Simulation summary

formula, space group, system, theory, cell volume per atom [A^3/atom], experimental value
LiCuO2, P3m1, -, r2SCAN+rVV10, 9, -
Ir3Se2Br5, P3, -, r2SCAN+D4, 24, -
Fe2GeO5, "I41/amd, No. 141", -, DFT (r2SCAN), 12, -
KZn4P3, "R-3m, No. 166", -, r2SCAN+rVV10, 20, "volume = 20.19 Å³/atom (200 K, diffraction)"
demicheleite-(I) (BiSI), Pnma, -, r2SCAN+rVV10, 31, volume = 29.62 Å³/atom (diffraction)
MoN, R3m, no spin, DFT (r2SCAN), 10, MoN (P63mc): volume = 10.01 Å³/atom (diffraction)
CaNiSb, "Pnma, No. 62", -, DFT-PBE, 21, -
Na8UP, "P4/nmm, No. 129", -, DFT (r2SCAN), 35, -
Li3CuO2, "Cmme, No. 67", -, r2SCANh, 9, -
MnNbO4, I41md, -, r2SCAN+rVV10, 11, -
alpha-CsCl, "Pm-3m, No. 221", -, DFT-PBE, 37, volume = 35.04 Å³/atom (diffraction)
CsBiTe4, "P4/nbm, No. 125", -, r2SCAN+rVV10, 38, -